Relaxed structures from a DFT study of P on Zn's site in ZnS (F-43m)

They can include metastable forms and reference structures, such as a clean host or a free molecule. Learned potentials proposed many of the starting structures, and made any amorphous part.

A periodic cell (PS27Zn26, charge -2, atomic moments summing to 0.5 μB), relaxed in r2SCAN:
54
Lattice="-8.0852 0 8.0852 0 8.0852 8.0852 -8.0852 8.0852 0" pbc="T T T"
Zn -2.829 0.143 2.739
Zn -5.434 2.818 2.664
Zn -8.147 5.474 2.688
S -4.064 4.116 4.041
S -6.751 6.786 4.02
S -9.461 9.482 4.034
Zn -5.368 0.155 5.278
Zn -2.729 2.733 5.373
Zn -8.137 2.817 5.402
Zn -5.376 5.51 5.398
Zn -8.107 8.118 5.363
Zn -1.808 7.586 6.294
S -6.721 4.139 6.731
S -9.467 6.775 6.724
S -6.751 9.45 6.729
S -12.156 9.485 6.727
S -9.463 12.094 6.728
S -4.007 6.762 6.8
P -8.266 14.919 7.9
Zn -13.483 5.472 8.036
Zn -5.54 2.656 8.122
Zn -10.788 2.805 8.059
Zn -8.104 5.441 8.084
Zn -10.826 8.124 8.082
Zn -5.381 8.128 8.085
Zn -8.096 10.796 8.088
Zn -10.913 13.371 8.147
S -12.163 6.785 9.439
S -6.746 6.782 9.448
S -14.916 9.351 9.352
S -9.456 9.45 9.438
S -4.097 9.545 9.42
S -6.773 12.205 9.405
S -9.46 4.139 9.465
S -12.224 12.022 9.472
S -9.809 14.717 9.673
Zn -8.07 2.653 10.642
Zn -5.423 5.382 10.783
Zn -10.789 5.509 10.819
Zn -8.1 8.135 10.814
Zn -13.492 8.293 10.776
Zn -10.868 10.726 10.875
S -6.769 9.555 12.096
S -14.814 12.014 12.058
S -9.475 12.163 12.106
S -12.173 14.863 12.106
S -9.387 6.765 12.181
S -12.05 9.325 12.221
Zn -13.398 10.726 13.404
Zn -16.138 13.369 13.368
Zn -10.819 13.505 13.452
S -14.589 14.708 14.458
S -12.158 12.153 14.798
S -9.343 9.708 14.93

A periodic cell (PS64Zn63, charge -2, atomic moments summing to 0.5 μB), relaxed in r2SCAN:
128
Lattice="-10.7802 0 10.7802 0 10.7802 10.7802 -10.7802 10.7802 0" pbc="T T T"
Zn -5.405 2.729 2.692
Zn -2.805 0.082 2.757
S -4.048 4.063 4.049
S -6.746 6.751 4.034
S -9.44 9.437 4.021
S -12.136 12.147 4.034
Zn -0.001 5.333 5.334
Zn -5.396 0.01 5.385
Zn -8.088 2.73 5.376
Zn -2.698 2.696 5.378
Zn -10.781 5.393 5.395
Zn -5.392 5.421 5.388
Zn -8.086 8.12 5.381
Zn -10.791 10.782 5.359
S -6.731 4.063 6.733
S -4.032 6.736 6.747
S -9.421 6.751 6.731
S -12.131 9.432 6.732
S -6.72 9.432 6.738
S -14.825 12.134 6.736
S -9.43 12.107 6.73
S -12.128 14.8 6.727
Zn -8.022 0.085 7.976
Zn -5.402 2.697 8.082
Zn -10.794 2.771 8.088
Zn -8.063 5.426 8.096
Zn -10.78 8.085 8.081
Zn -5.334 8.136 8.095
Zn -13.481 10.779 8.079
Zn -8.064 10.777 8.084
Zn -10.769 13.462 8.073
Zn -13.478 16.134 8.083
Zn -8.038 16.119 8.08
Zn -1.767 10.227 9.012
S -9.395 4.092 9.431
S -12.129 6.742 9.432
S -6.707 6.764 9.432
S -14.829 9.432 9.43
S -9.43 9.43 9.435
S -17.526 12.148 9.426
S -12.128 12.122 9.432
S -6.715 12.111 9.436
S -14.833 14.801 9.433
S -9.423 14.798 9.432
S -12.136 17.446 9.426
S -3.98 9.408 9.484
P -10.912 20.33 10.633
Zn -8.18 2.643 10.824
Zn -13.473 2.77 10.767
Zn -5.447 5.335 10.779
Zn -16.164 5.392 10.78
Zn -10.777 5.387 10.784
Zn -13.479 8.085 10.781
Zn -8.072 8.088 10.788
Zn -16.2 10.782 10.77
Zn -10.777 10.779 10.783
Zn -5.336 10.775 10.777
Zn -13.486 13.463 10.791
Zn -8.064 13.456 10.769
Zn -10.776 16.153 10.784
Zn -13.578 18.72 10.833
S -14.828 6.75 12.139
S -9.423 6.744 12.138
S -17.539 9.436 12.119
S -12.125 9.43 12.131
S -6.721 9.435 12.134
S -20.277 12.069 12.063
S -14.829 12.108 12.131
S -9.426 12.121 12.134
S -4.062 12.189 12.126
S -17.544 14.774 12.126
S -12.128 14.799 12.137
S -6.753 14.837 12.125
S -9.445 17.529 12.114
S -12.129 4.091 12.165
S -14.9 17.384 12.179
S -12.485 20.028 12.394
Zn -10.738 2.641 13.381
Zn -18.926 10.855 13.413
Zn -13.464 5.424 13.497
Zn -16.179 8.119 13.474
Zn -10.773 8.088 13.489
Zn -13.476 10.777 13.497
Zn -8.077 10.775 13.483
Zn -16.191 13.454 13.495
Zn -10.791 13.456 13.496
Zn -18.868 16.136 13.474
Zn -13.48 16.12 13.522
Zn -8.106 16.197 13.455
Zn -16.175 18.843 13.483
Zn -10.817 18.879 13.473
S -14.823 9.432 14.84
S -9.427 9.435 14.839
S -17.515 12.087 14.825
S -12.125 12.112 14.846
S -6.739 12.148 14.822
S -20.215 14.774 14.797
S -14.821 14.766 14.848
S -9.435 14.837 14.807
S -17.519 17.483 14.824
S -12.135 17.483 14.845
S -12.129 6.763 14.854
S -14.87 20.205 14.859
Zn -18.845 13.453 16.15
Zn -13.466 8.135 16.225
Zn -16.11 10.849 16.23
Zn -10.783 10.775 16.224
Zn -16.168 16.131 16.173
Zn -18.86 18.843 16.167
Zn -13.481 18.857 16.164
Zn -13.523 13.399 16.261
S -20.162 17.383 17.442
S -9.435 12.189 17.499
S -17.492 14.765 17.519
S -12.137 14.852 17.485
S -14.829 17.509 17.511
S -17.482 20.205 17.472
S -12.077 9.408 17.579
S -14.738 12.029 17.602
Zn -16.08 13.398 18.818
Zn -21.511 18.719 18.762
Zn -13.478 16.16 18.862
Zn -16.176 18.857 18.859
S -19.942 20.022 19.854
S -14.856 14.851 20.203
S -17.492 17.481 20.204
S -12.085 12.387 20.257
Zn -18.861 18.872 21.522

A periodic cell (PS27Zn26, charge -2, atomic moments summing to 0.6 μB), relaxed in r2SCAN with forces of up to 0.15 eV/Å left:
54
Lattice="-8.0852 0 8.0852 0 8.0852 8.0852 -8.0852 8.0852 0" pbc="T T T"
Zn -5.501 5.519 0.046
Zn -2.979 2.895 0.297
Zn -5.361 2.723 2.718
Zn -2.69 5.436 2.744
Zn -10.675 7.975 2.719
Zn -5.484 8.131 2.651
Zn -8.021 10.705 2.682
S -4.01 4.044 4.088
S -6.721 6.698 4.074
S -9.399 9.402 4.092
Zn -5.379 5.391 5.438
Zn -8.049 8.044 5.424
Zn -10.733 10.777 5.432
Zn -2.659 8.024 5.486
Zn -7.835 2.358 5.574
S -12.087 9.404 6.744
S -6.67 4 6.783
S -9.402 6.675 6.775
S -4.003 6.671 6.811
S -6.692 9.396 6.777
S -9.374 12.119 6.758
Zn -8.061 5.317 8.106
Zn -10.766 8.059 8.101
Zn -5.336 8.061 8.122
Zn -8.038 10.78 8.118
Zn -13.467 10.71 8.183
Zn -10.679 13.477 8.2
S -6.679 6.649 9.448
S -14.884 9.385 9.381
S -9.381 9.384 9.448
S -9.436 4.053 9.524
S -12.126 6.748 9.473
S -12.051 12.049 9.476
S -6.72 12.129 9.478
S -9.359 14.794 9.477
S -4.051 9.361 9.563
Zn -8.016 8.038 10.78
Zn -13.4 13.403 10.818
Zn -8.161 13.439 10.836
Zn -10.716 10.733 10.876
S -6.57 9.333 12.043
S -9.388 6.718 12.136
S -12.156 9.35 12.094
S -14.79 12.061 12.135
S -9.277 11.971 12.22
S -12.005 14.699 12.157
Zn -13.401 10.755 13.501
Zn -10.693 13.304 13.526
Zn -16.076 13.476 13.492
Zn -13.371 16.061 13.458
S -10.243 10.04 14.637
S -14.762 14.826 14.756
P -8.606 8.651 14.917
S -12.277 12.255 14.904

A periodic cell (PS64Zn63, atomic moments summing to 0.6 μB), relaxed in r2SCAN:
128
Lattice="-10.7802 0 10.7802 0 10.7802 10.7802 -10.7802 10.7802 0" pbc="T T T"
Zn -5.389 5.392 0.002
Zn -2.724 2.744 0.062
Zn -5.398 2.704 2.703
Zn -8.084 5.398 2.699
Zn -2.691 5.392 2.707
Zn -10.755 8.079 2.745
Zn -5.386 8.087 2.701
Zn -2.739 0.048 2.788
S -4.04 4.039 4.051
S -6.729 6.735 4.051
S -9.418 9.441 4.055
S -12.115 12.148 4.065
Zn -5.387 0.009 5.393
Zn -8.078 2.699 5.389
Zn -10.779 5.39 5.392
Zn -5.384 5.386 5.399
Zn -13.476 8.085 5.396
Zn -8.08 8.085 5.396
Zn -2.691 8.079 5.391
Zn -10.778 10.781 5.396
Zn -5.405 10.773 5.377
Zn -13.468 13.484 5.406
S -6.73 4.038 6.744
S -9.429 6.731 6.743
S -4.036 6.737 6.746
S -12.128 9.429 6.74
S -6.733 9.426 6.745
S -14.82 12.129 6.741
S -9.428 12.127 6.744
S -12.122 14.829 6.748
Zn -18.774 10.822 8.044
Zn -2.745 10.758 8.041
Zn -10.722 2.743 8.065
Zn -13.475 5.394 8.086
Zn -8.076 5.389 8.091
Zn -16.164 8.085 8.084
Zn -10.777 8.085 8.086
Zn -5.392 8.077 8.091
Zn -13.477 10.78 8.085
Zn -8.085 10.777 8.085
Zn -16.155 13.484 8.095
Zn -10.78 13.474 8.086
Zn -5.398 13.474 8.083
Zn -13.465 16.178 8.096
Zn -8.083 16.163 8.08
S -12.127 6.736 9.435
S -6.733 6.73 9.443
S -14.821 9.429 9.434
S -9.429 9.428 9.437
S -4.048 9.426 9.443
S -17.497 12.146 9.445
S -12.127 12.124 9.434
S -6.739 12.124 9.436
S -14.812 14.829 9.44
S -9.432 14.822 9.434
S -12.119 17.528 9.442
S -9.411 4.044 9.454
P -0.482 10.309 10.306
Zn -10.779 5.391 10.784
Zn -18.811 8.075 10.805
Zn -13.476 8.085 10.784
Zn -8.084 8.079 10.784
Zn -16.166 10.781 10.783
Zn -10.781 10.777 10.78
Zn -5.398 10.777 10.784
Zn -18.907 13.42 10.836
Zn -13.475 13.473 10.781
Zn -8.088 13.474 10.783
Zn -16.19 16.143 10.791
Zn -10.778 16.166 10.783
Zn -13.512 18.83 10.798
S -14.819 6.732 12.134
S -9.428 6.732 12.136
S -17.506 9.44 12.143
S -12.124 9.428 12.133
S -6.737 9.425 12.133
S -20.271 12.057 12.07
S -14.818 12.127 12.133
S -9.431 12.118 12.131
S -4.052 12.125 12.141
S -17.528 14.802 12.133
S -12.126 14.82 12.13
S -6.742 14.823 12.13
S -14.853 17.484 12.14
S -9.433 17.53 12.128
S -12.112 4.044 12.151
S -12.26 20.15 12.276
Zn -18.906 10.822 13.434
Zn -21.506 13.422 13.433
Zn -10.777 8.081 13.479
Zn -13.476 10.778 13.476
Zn -8.083 10.775 13.48
Zn -16.177 13.469 13.479
Zn -10.778 13.473 13.475
Zn -18.863 16.157 13.478
Zn -13.481 16.162 13.479
Zn -16.177 18.857 13.481
S -12.119 6.732 14.831
S -14.815 9.427 14.83
S -9.429 9.426 14.828
S -17.525 12.117 14.816
S -12.125 12.123 14.824
S -6.738 12.124 14.825
S -20.209 14.803 14.813
S -14.828 14.814 14.825
S -9.43 14.82 14.823
S -17.519 17.506 14.823
S -12.135 17.503 14.833
S -14.847 20.2 14.848
Zn -10.778 10.777 16.168
Zn -18.863 13.469 16.163
Zn -13.478 13.472 16.164
Zn -21.55 16.143 16.151
Zn -16.173 16.166 16.169
Zn -18.861 18.857 16.166
S -12.12 9.427 17.519
S -14.846 12.128 17.496
S -9.422 12.124 17.516
S -17.518 14.814 17.513
S -12.129 14.816 17.518
S -20.203 17.483 17.488
S -14.824 17.51 17.516
S -17.491 20.2 17.491
Zn -21.54 18.833 18.833
S -20.049 20.135 20.08
S -12.198 12.2 20.152
S -14.825 14.817 20.214
S -17.504 17.5 20.205

A periodic cell (PS27Zn26, atomic moments summing to 0.5 μB), relaxed in r2SCAN with forces of up to 0.16 eV/Å left:
54
Lattice="-8.0852 0 8.0852 0 8.0852 8.0852 -8.0852 8.0852 0" pbc="T T T"
Zn -2.739 2.714 0.067
Zn -0.068 2.718 2.738
Zn -2.706 5.405 2.701
Zn -5.381 8.064 2.691
S -4.042 4.036 4.043
S -6.738 6.735 4.022
S -9.452 9.413 4.047
Zn -8.09 13.393 5.338
Zn -8.05 2.733 5.353
Zn -5.381 5.411 5.376
Zn -8.079 8.086 5.377
Zn -2.692 8.058 5.383
Zn -10.79 10.772 5.394
S -6.724 4.057 6.729
S -9.426 6.726 6.727
S -4.027 6.73 6.738
S -12.138 9.408 6.728
S -6.726 9.42 6.725
S -9.436 12.108 6.732
P -7.703 0.31 7.722
Zn -5.35 2.738 8.054
Zn -8.078 5.399 8.078
Zn -10.772 8.085 8.067
Zn -5.381 8.086 8.079
Zn -8.073 10.779 8.07
Zn -5.342 13.395 8.085
Zn -10.729 13.509 8.108
S -9.44 4.059 9.439
S -12.13 6.725 9.409
S -6.726 6.726 9.43
S -9.417 9.414 9.417
S -12.092 12.128 9.411
S -6.732 12.109 9.432
S -9.393 14.864 9.381
S -4.047 9.411 9.453
S -14.786 9.552 9.49
Zn -8.113 13.517 10.718
Zn -10.738 16.121 10.736
Zn -8.072 8.084 10.773
Zn -10.756 10.78 10.758
Zn -5.396 10.775 10.788
Zn -13.453 13.461 10.757
S -9.414 6.722 12.129
S -12.098 9.415 12.106
S -6.726 9.408 12.136
S -14.797 12.088 12.088
S -9.407 12.128 12.092
S -12.086 14.791 12.085
Zn -10.756 13.463 13.45
Zn -13.424 16.129 13.424
Zn -13.46 10.764 13.459
S -14.662 14.608 14.658
S -9.476 9.532 14.795
S -12.083 12.087 14.798

A periodic cell (PS27Zn26, atomic moments summing to 0.6 μB), relaxed in r2SCAN with forces of up to 0.11 eV/Å left:
54
Lattice="-8.0852 0 8.0852 0 8.0852 8.0852 -8.0852 8.0852 0" pbc="T T T"
Zn -2.728 2.722 0.013
P -0.55 0.536 0.572
Zn -5.388 8.047 2.67
S -4.04 4.019 4.014
S -6.762 6.713 4.001
S -9.431 9.393 4.005
Zn -8.001 2.698 5.327
Zn -2.684 2.666 5.348
Zn -5.385 5.393 5.338
Zn -2.698 8.019 5.368
Zn -8.095 8.071 5.375
Zn -5.399 10.772 5.389
S -6.723 4.051 6.706
S -9.437 6.714 6.72
S -4.049 6.703 6.728
S -12.114 9.393 6.684
S -6.742 9.401 6.722
S -9.425 12.083 6.698
Zn -5.314 2.719 7.973
Zn -10.824 13.362 8.024
Zn -8.086 5.391 8.071
Zn -10.789 8.073 8.07
Zn -5.398 8.07 8.076
Zn -8.091 10.762 8.073
S -9.437 4.052 9.42
S -12.142 6.713 9.404
S -6.735 6.711 9.426
S -9.436 9.404 9.42
S -4.041 9.399 9.419
S -14.741 9.544 9.413
S -12.146 12.076 9.434
S -6.731 12.097 9.408
S -9.585 14.613 9.503
Zn -8.104 2.732 10.794
Zn -10.789 5.4 10.767
Zn -8.087 8.072 10.771
Zn -10.784 10.743 10.773
Zn -5.388 10.76 10.753
Zn -8.086 13.39 10.774
Zn -13.483 13.452 10.781
Zn -10.82 16.117 10.788
S -9.418 6.708 12.123
S -12.137 9.397 12.136
S -6.71 9.39 12.107
S -14.829 12.121 12.143
S -9.445 12.071 12.145
S -12.158 14.785 12.145
Zn -16.113 13.515 13.527
Zn -10.796 13.454 13.472
Zn -13.536 16.077 13.52
S -9.423 9.477 14.789
S -12.149 12.117 14.821
S -14.905 14.879 14.889
Zn -13.543 13.513 16.097

A periodic cell (PS27Zn26, charge +3), relaxed in HSE06:
54
Lattice="-8.0852 0 8.0852 0 8.0852 8.0852 -8.0852 8.0852 0" pbc="T T T"
Zn -2.78 2.782 0.117
Zn -5.33 5.331 0.112
Zn -5.385 2.702 2.699
Zn -2.704 5.384 2.704
Zn -2.768 0.124 2.769
Zn -0.118 2.781 2.779
Zn -7.975 5.33 2.757
Zn -5.325 7.982 2.762
S -4.041 4.032 4.045
S -6.741 6.741 4.066
S -9.417 9.419 4.07
Zn -5.311 0.128 5.312
Zn -7.969 2.777 5.309
Zn -0.112 5.329 5.327
Zn -2.765 7.982 5.32
Zn -2.697 2.701 5.387
Zn -10.764 5.417 5.405
Zn -5.381 5.384 5.382
Zn -8.08 8.082 5.431
Zn -5.411 10.77 5.41
S -6.746 4.062 6.747
S -9.43 6.735 6.74
S -4.062 6.743 6.743
S -6.737 9.428 6.739
S -9.421 12.099 6.749
S -12.099 9.419 6.753
Zn -5.306 2.779 7.966
Zn -2.757 5.329 7.973
Zn -8.085 5.433 8.085
Zn -10.739 8.082 8.091
Zn -5.43 8.084 8.081
Zn -8.084 10.741 8.087
P -8.083 16.161 8.086
S -14.969 9.275 9.288
S -9.289 14.956 9.292
S -9.424 4.062 9.424
S -12.106 6.743 9.43
S -6.738 6.735 9.432
S -9.432 9.428 9.434
S -4.066 9.42 9.419
S -12.122 12.131 9.443
S -6.746 12.099 9.426
Zn -8.089 8.083 10.739
Zn -5.404 5.417 10.763
Zn -10.761 10.77 10.759
S -9.428 6.744 12.107
S -12.129 9.446 12.127
S -6.751 9.42 12.102
S -14.811 12.133 12.133
S -9.442 12.131 12.124
S -12.126 14.816 12.128
S -12.134 12.135 14.812
S -9.285 9.275 14.973
S -14.964 14.955 14.967

A periodic cell (PS27Zn26, charge +2, net moment 1 μB), relaxed in HSE06:
54
Lattice="-8.0852 0 8.0852 0 8.0852 8.0852 -8.0852 8.0852 0" pbc="T T T"
Zn -5.351 5.373 0.022
Zn -2.741 2.747 0.112
Zn -5.398 2.746 2.685
Zn -0.09 2.748 2.747
Zn -8.064 5.374 2.734
Zn -2.705 5.411 2.706
Zn -5.351 8.007 2.732
Zn -2.768 0.079 2.775
S -4.039 4.052 4.046
S -6.758 6.749 4.055
S -9.432 9.44 4.069
Zn -5.31 0.082 5.317
Zn -7.972 2.75 5.34
Zn -2.681 2.74 5.401
Zn -10.761 5.399 5.409
Zn -5.379 5.413 5.379
Zn -0.02 5.372 5.359
Zn -2.723 7.988 5.361
Zn -8.087 8.103 5.422
Zn -5.393 10.766 5.406
S -6.732 4.07 6.744
S -9.43 6.738 6.742
S -12.099 9.443 6.735
S -6.739 9.441 6.746
S -4.054 6.743 6.766
S -9.414 12.154 6.757
Zn -5.337 2.748 7.995
Zn -8.079 5.434 8.088
Zn -2.727 5.371 8.066
Zn -10.749 8.104 8.082
Zn -5.417 8.102 8.093
Zn -8.081 10.786 8.088
P -8.068 16.098 8.099
S -14.945 9.317 9.305
S -9.423 4.071 9.436
S -12.112 6.748 9.411
S -6.73 6.738 9.44
S -9.422 9.442 9.43
S -4.066 9.438 9.446
S -12.133 12.105 9.445
S -6.751 12.16 9.419
S -9.473 14.886 9.478
Zn -5.401 5.396 10.769
Zn -8.076 8.103 10.752
Zn -10.765 10.765 10.776
S -9.403 6.742 12.115
S -12.116 9.416 12.14
S -6.723 9.439 12.102
S -14.811 12.105 12.123
S -9.435 12.102 12.15
S -12.125 14.79 12.132
S -12.104 12.103 14.823
S -14.782 14.896 14.789
S -9.271 9.295 14.979

A periodic cell (PS27Zn26, charge +1), relaxed in HSE06:
54
Lattice="-8.0852 0 8.0852 0 8.0852 8.0852 -8.0852 8.0852 0" pbc="T T T"
Zn -2.696 2.691 0.082
Zn -0.071 2.71 2.709
Zn -5.42 2.795 2.659
Zn -5.39 8.032 2.694
Zn -2.817 0.083 2.81
S -4.044 4.076 4.036
S -6.774 6.748 4.042
S -9.455 9.462 4.075
Zn -5.278 0.098 5.271
Zn -8 2.694 5.388
Zn -2.67 2.789 5.408
Zn -10.766 5.371 5.405
Zn -5.391 5.427 5.374
Zn -2.685 8.007 5.403
Zn -8.101 8.109 5.404
Zn -5.384 10.749 5.394
S -6.737 4.069 6.737
S -9.437 6.736 6.731
S -6.752 9.441 6.747
S -12.086 9.466 6.714
S -4.059 6.74 6.768
S -9.409 12.209 6.761
Zn -5.373 2.714 8.006
Zn -8.086 5.426 8.082
Zn -2.748 5.382 8.131
Zn -10.76 8.111 8.069
Zn -5.413 8.107 8.095
Zn -8.089 10.814 8.082
P -8.037 15.98 8.117
S -14.93 9.354 9.307
S -9.428 4.063 9.43
S -6.731 6.732 9.436
S -12.122 6.752 9.398
S -9.423 9.443 9.422
S -12.164 12.062 9.448
S -6.772 12.216 9.402
S -4.085 9.46 9.453
S -9.656 14.824 9.627
Zn -10.789 5.425 10.775
Zn -5.404 5.375 10.77
Zn -8.072 8.106 10.754
Zn -10.779 10.751 10.787
Zn -8.149 13.478 10.817
S -9.403 6.744 12.112
S -12.115 9.379 12.141
S -6.718 9.465 12.079
S -14.811 12.067 12.103
S -12.134 14.758 12.138
S -9.434 12.055 12.176
Zn -8.046 5.39 13.43
S -14.644 14.856 14.626
S -12.087 12.062 14.824
S -9.259 9.283 14.987
Zn -13.439 13.48 16.119

A periodic cell (PS27Zn26, net moment 1 μB), relaxed in HSE06 with forces of up to 0.11 eV/Å left:
54
Lattice="-8.0852 0 8.0852 0 8.0852 8.0852 -8.0852 8.0852 0" pbc="T T T"
P -7.67 7.573 0.414
Zn -2.801 0.093 2.74
Zn -0.067 2.715 2.682
Zn -5.418 2.762 2.664
Zn -8.119 5.378 2.74
Zn -5.36 8.072 2.725
S -4.052 4.074 4.033
S -6.759 6.75 4.044
S -9.459 9.458 4.059
Zn -5.347 0.094 5.284
Zn -2.688 2.768 5.398
Zn -5.401 5.416 5.391
Zn -8.102 8.105 5.392
S -6.762 4.052 6.716
S -9.452 6.741 6.719
S -4.052 6.755 6.737
S -12.113 9.459 6.711
S -6.754 9.45 6.732
S -9.425 12.196 6.747
Zn -5.405 2.715 8.018
Zn -13.427 5.378 8.05
Zn -8.099 5.405 8.071
Zn -2.749 5.408 8.1
Zn -10.78 8.105 8.068
Zn -5.403 8.107 8.08
Zn -8.095 10.811 8.075
S -9.453 4.051 9.409
S -12.126 6.749 9.412
S -6.751 6.745 9.418
S -14.823 9.414 9.431
S -9.439 9.45 9.415
S -4.079 9.481 9.416
S -12.168 12.093 9.425
S -6.763 12.187 9.405
S -9.6 14.795 9.601
Zn -10.779 5.415 10.769
Zn -5.415 5.394 10.758
Zn -8.09 8.107 10.765
Zn -10.79 10.783 10.783
S -9.434 6.756 12.117
S -12.112 9.421 12.143
S -6.754 9.482 12.089
S -14.832 12.093 12.091
S -12.148 14.81 12.109
S -9.441 12.087 12.158
Zn -8.074 5.41 13.424
Zn -10.725 8.132 13.531
Zn -8.139 10.723 13.529
Zn -13.472 10.782 13.465
Zn -10.793 13.471 13.46
S -14.653 14.796 14.659
S -12.097 12.087 14.812
S -9.345 9.342 14.91
Zn -10.725 10.724 16.115

A periodic cell (PS27Zn26, charge -1), relaxed in HSE06:
54
Lattice="-8.0852 0 8.0852 0 8.0852 8.0852 -8.0852 8.0852 0" pbc="T T T"
Zn -2.586 2.618 0.031
Zn -2.69 0.06 2.713
S -4.057 4.056 4.019
S -6.773 6.745 4.007
S -9.421 9.469 4.034
Zn -5.202 0.106 5.282
Zn -2.765 8.087 5.343
Zn -8.036 2.633 5.416
Zn -2.691 2.716 5.363
Zn -10.75 5.362 5.398
Zn -5.442 5.397 5.355
Zn -8.101 8.106 5.376
Zn -0.346 5.789 5.793
S -6.741 4.029 6.741
S -9.423 6.738 6.743
S -4.086 6.714 6.716
S -6.74 9.433 6.737
S -12.097 9.492 6.757
S -9.508 12.09 6.794
P -0.238 7.41 7.648
Zn -13.363 5.388 8.029
Zn -2.838 5.315 8.11
Zn -8.085 5.388 8.096
Zn -10.783 8.099 8.079
Zn -5.401 8.08 8.077
Zn -8.087 10.784 8.077
Zn -13.542 10.741 8.159
S -6.72 6.721 9.444
S -12.131 6.762 9.438
S -9.424 9.435 9.441
S -4.052 9.44 9.421
S -14.898 9.469 9.433
S -6.745 12.194 9.371
S -9.408 4.027 9.45
S -12.207 12.088 9.5
S -9.647 14.745 9.478
Zn -10.785 5.389 10.743
Zn -13.556 8.168 10.709
Zn -5.407 10.843 10.718
Zn -8.066 8.083 10.77
Zn -16.036 10.84 10.828
Zn -10.803 10.77 10.794
Zn -8.14 13.497 10.756
Zn -13.535 13.441 10.889
S -9.48 6.772 12.075
S -12.18 9.442 12.129
S -6.691 9.442 12.082
S -12.036 14.793 12.091
S -9.399 12.062 12.151
S -14.92 12.223 12.255
Zn -13.523 10.854 13.444
S -14.418 14.698 14.496
S -9.369 9.246 14.832
S -12.02 12.024 14.832

A periodic cell (PS27Zn26, charge -2, net moment 1 μB), relaxed in HSE06:
54
Lattice="-8.0852 0 8.0852 0 8.0852 8.0852 -8.0852 8.0852 0" pbc="T T T"
Zn -5.543 5.555 0.082
Zn -2.618 0.027 2.598
S -4.058 4.061 4.035
S -6.772 6.733 4.024
S -9.429 9.45 4.013
Zn -5.173 0.247 5.185
Zn -2.684 2.71 5.351
Zn -5.417 5.425 5.389
Zn -8.116 8.093 5.372
Zn -0.232 5.679 5.695
S -6.756 4.065 6.739
S -9.468 6.743 6.738
S -6.767 9.421 6.746
S -4.052 6.731 6.751
S -12.107 9.52 6.762
S -9.518 12.061 6.783
P -7.651 14.899 7.682
Zn -8.115 5.403 8.1
Zn -10.817 8.097 8.083
Zn -5.397 8.091 8.094
Zn -8.123 10.76 8.1
Zn -5.493 2.678 8.157
Zn -10.836 13.45 8.156
S -9.453 4.048 9.438
S -14.927 9.387 9.356
S -4.041 9.451 9.413
S -9.473 14.766 9.442
S -6.754 6.743 9.455
S -12.154 6.78 9.468
S -9.471 9.423 9.469
S -12.21 12.112 9.481
S -6.783 12.087 9.455
Zn -13.575 8.188 10.735
Zn -16.084 10.781 10.734
Zn -5.385 10.803 10.742
Zn -10.786 5.411 10.769
Zn -8.089 8.093 10.815
Zn -10.841 10.787 10.821
Zn -8.165 13.457 10.791
Zn -13.546 13.464 10.883
S -12.026 14.851 12.011
S -9.498 6.79 12.14
S -6.76 9.511 12.103
S -12.2 9.45 12.164
S -9.478 12.105 12.178
S -14.948 12.155 12.176
Zn -10.784 8.201 13.542
Zn -13.533 10.876 13.481
Zn -10.874 13.468 13.505
Zn -8.168 10.753 13.562
S -14.162 14.583 14.155
S -9.368 9.36 14.901
S -12.155 12.115 14.899
Zn -10.727 10.753 16.087

A periodic cell (PS27Zn26, charge -3), relaxed in HSE06:
54
Lattice="-8.0852 0 8.0852 0 8.0852 8.0852 -8.0852 8.0852 0" pbc="T T T"
Zn -2.38 0.039 2.361
S -6.806 6.725 4.047
S -9.431 9.453 4.008
S -4.077 4.06 4.056
Zn -5.052 0.384 5.032
Zn -2.71 2.694 5.36
Zn -5.44 5.426 5.416
Zn -8.156 8.083 5.39
Zn -5.459 10.827 5.447
Zn -2.674 8.162 5.49
Zn -8.201 13.507 5.69
S -6.789 4.087 6.774
S -4.07 6.721 6.787
S -9.523 6.756 6.77
S -6.805 9.395 6.787
S -12.141 9.552 6.789
S -9.581 12 6.84
Zn -8.149 5.427 8.133
Zn -10.914 8.076 8.114
Zn -5.409 8.081 8.135
Zn -5.501 2.717 8.2
Zn -8.185 10.715 8.162
Zn -10.814 13.466 8.219
Zn -5.71 13.512 8.185
S -9.235 14.784 9.215
S -14.929 9.415 9.396
S -4.029 9.451 9.418
S -9.48 4.06 9.463
S -12.227 6.716 9.469
S -6.784 6.755 9.509
S -9.545 9.379 9.528
S -12.239 12.164 9.546
S -6.859 11.996 9.559
Zn -13.588 8.166 10.743
Zn -10.809 5.452 10.789
Zn -16.103 10.794 10.757
Zn -5.386 10.776 10.778
Zn -8.238 13.465 10.791
Zn -8.137 8.074 10.894
Zn -10.88 10.804 10.864
Zn -13.544 13.592 11.034
S -11.803 14.953 11.79
S -6.816 9.548 12.129
S -9.489 6.713 12.212
S -12.213 9.414 12.201
S -14.949 12.125 12.218
S -9.558 12.161 12.223
Zn -11.048 13.587 13.529
Zn -8.221 10.799 13.576
S -13.765 14.596 13.759
S -9.407 9.405 14.922
S -12.228 12.122 14.941
P -15.3 14.907 15.276
Zn -10.772 10.786 16.087
